DFT results

Compound; Symmetry; measured; Theory; Atomic volume [A^3/atom]
La2Pd8Sb; Amm2; -; DFT (r2SCAN); 19.8
tetragonal Y₂ScPt₄Ga₃; P-4m2; -; DFT (r2SCAN); 18.9
orthorhombic Ba₂TaAs₃; Cmce; -; r²SCAN+rVV10; 32.2
monoclinic K₃NaNp₂Te₆; C2/m; -; r²SCAN+rVV10; 35.9
tetragonal NiPdCuSn; I-4m2; -; DFT (r2SCAN); 14.2
hexagonal ScBi (scandium bismuthide); P6₃/mmc; -; r²SCAN+rVV10; 27.3
NiCo2O4; Imma; -; r²SCAN+U; 9.7
monoclinic C₆H₃Cl₂OTl; C2; -; r²SCAN+rVV10; 14.6
rhombohedral Th₂RuSe; R-3m; -; r²SCAN+rVV10; 26.3
B2 erbium antimonide; -; ErSb (Fm-3m): volume 28.46 Å³/atom (diffraction); r²SCAN+rVV10; 26.1
orthorhombic ErAcO₃; Pnma; -; DFT (r2SCAN); 15.6
rhombohedral SrCu₂Si; R-3m; -; DFT (r2SCAN); 19.5
tetragonal Ra₂SrSc₂O₆; I4/mmm; -; DFT (r2SCAN); 16.6
Y2Fe2Al; P4/mbm; -; DFT (r2SCAN); 20.2
tetragonal YZn₃Si; I4mm; -; DFT (r2SCAN); 17.2
Sc4GaGeN; Cmcm; -; DFT (r2SCAN); 18.5
monoclinic Fr₂SnTeSe₂; C2/m; -; r²SCAN+rVV10; 43.0
tetragonal Fr₃Hg₂Cl₂F₅; I4/mmm; -; r²SCAN+rVV10; 23.9
orthorhombic PbSc₂Te₄; Cmcm; -; r²SCAN+rVV10; 30.3
triclinic C₁₄H₁₅BrINO₂; P-1; -; r²SCAN+rVV10; 10.1
CH6N2O3; Pbcn; volume 8.70 Å³/atom (diffraction); r²SCAN+rVV10; 8.1
hexagonal LaAgAu; P-6m2; -; DFT (r2SCAN); 24.5
tetragonal Zr₄Au₃In; P4/mmm; -; DFT (r2SCAN); 20.2
CoNi5Cu2; I4/mmm; -; DFT (r2SCAN); 10.8
triclinic NaLiLa₂Ti₄O₁₂; P1; -; DFT (r2SCAN); 11.6
orthorhombic AlSnF₅; Immm; -; DFT (r2SCAN); 14.8
orthorhombic YFe₂BC; Cmcm; -; DFT (r2SCAN); 11.9
orthorhombic Fe₂Ni₃Pt₃; Pmmm; -; DFT (r2SCAN); 12.9
monoclinic Rb₃ErSc₂Se₆; C2/m; -; r²SCAN+rVV10; 27.9
monoclinic GdCl₃·6H₂O; P2/c; -; r²SCAN+rVV10; 10.9
monoclinic Sr₂Pd₃In₂; C2/m; -; DFT (r2SCAN); 23.9
cubic ZrNiRuIn; F-43m; -; DFT (r2SCAN); 16.3